Simulation summary

1. rhombohedral aluminum carbide: PBE0 computed band gap 2.89 eV; vs measured: band gap = 2.3 eV (single crystal, optical absorption)
2. wurtzite zinc telluride in P6_3mc, #186: GW (G0W0@PBE) computed band gap 2.27 eV; vs measured: ZnTe (P63mc): band gap = 2.3 eV (nanostructure, micro-photoluminescence of single nanowires at room temperature)